Simulation summary

Calculations on Sc2InAlN4 [R-3m] (+1.5% biaxial strain in the (0001) plane) with PET-OMAD-S (machine-learned potential) yield an atomic volume of 11.0 Å³ per atom.
Calculations on monoclinic HgP2 [C2/m] with PBEsol (remark: doubtful) yield an atomic volume of 20.3 Å³ per atom.
With HSE06, we obtain for cubic ordered Ni2Sn0.5Si0.5O4 [F-43m] (at 8 GPa) an atomic volume of 9.9 Å³ per atom.
With r2SCAN, we obtain for Ti2Pt2NiCuAl2 [P-4m2] (at 10 GPa) an atomic volume of 13.4 Å³ per atom.
With MACE-MPA-0 (machine-learned potential), we obtain for tetragonal EuLa2O4I [P4/mmm] an atomic volume of 20.3 Å³ per atom.
With LAK, we obtain for rhombohedral CsInBr2 [R-3m] (+0.75% biaxial strain in the (0001) plane) an atomic volume of 43.9 Å³ per atom.
With r2SCAN, we obtain for monoclinic Sn2HfGeN4 [Cm] an atomic volume of 15.4 Å³ per atom.
Calculations on monoclinic AuZrAsO5 [C2/c] with SevenNet-0 (machine-learned potential) yield an atomic volume of 15.4 Å³ per atom.
With MACE-MPA-0 (machine-learned potential), we obtain for monoclinic ordered Mg0.25Cd0.25Zn0.5Se0.5S0.5 [C2] (-2.25% biaxial strain in the (001) plane) an atomic volume of 23.7 Å³ per atom.
Measurements on SiO2 (P3221) find a volume of 12.57 Å³/atom (diffraction). Calculations on β-cristobalite SiO2 [I-42d] with r2SCAN yield an atomic volume of 15.0 Å³ per atom.
With r2SCAN+D3(BJ)-ATM, we obtain for Sc3AlN [Cmmm] an atomic volume of 17.1 Å³ per atom.
Calculations on tetragonal SnAu2InSb2 [P-4m2] with PET-OMat-S (machine-learned potential) yield an atomic volume of 26.3 Å³ per atom.
With PET-OMAD-S (machine-learned potential), we obtain for BaPdCuGa [R3m] (-1.5% biaxial strain in the (0001) plane) an atomic volume of 22.2 Å³ per atom.
Calculations on MgP [P-62m] with r2SCAN yield an atomic volume of 18.6 Å³ per atom.
Calculations on tetragonal Sr2Fe2OS2Cl2 [I4/mmm] with PBEsol yield an atomic volume of 18.5 Å³ per atom.
In experiments on LaSF (P4/nmm), the volume is 19.09 Å³/atom (diffraction). Calculations on orthorhombic LaSF [Pnma] with PET-OMat-S+D3(BJ) (machine-learned potential) yield an atomic volume of 22.2 Å³ per atom.
Calculations on orthorhombic FrRb3TeSe [I2_12_12_1] with MS0 yield an atomic volume of 50.6 Å³ per atom.
With HSE06, we obtain for triclinic ZnIn3PTe3Se [P1] an atomic volume of 31.0 Å³ per atom.
Calculations on cubic LiTaRuGe [F-43m] with r2SCAN yield an atomic volume of 14.1 Å³ per atom.
Calculations on Mo2Ir [I4/mmm] with MACE-MPA-0 (machine-learned potential) yield an atomic volume of 15.3 Å³ per atom.
With r2SCAN, we obtain for tetragonal Sc4ZrRh [P4/mmm] an atomic volume of 22.1 Å³ per atom.
With HSE06, we obtain for cubic TiNbVW [F-43m] an atomic volume of 15.8 Å³ per atom.
Calculations on tetragonal Sr2Ca2Bi2S [I4/mmm] with r2SCAN yield an atomic volume of 34.0 Å³ per atom.
Experimentally, TaPd2 (Immm) has a volume of 15.36 Å³/atom (diffraction). With OFR2, we obtain for orthorhombic TaPd2 [Immm] an atomic volume of 15.3 Å³ per atom.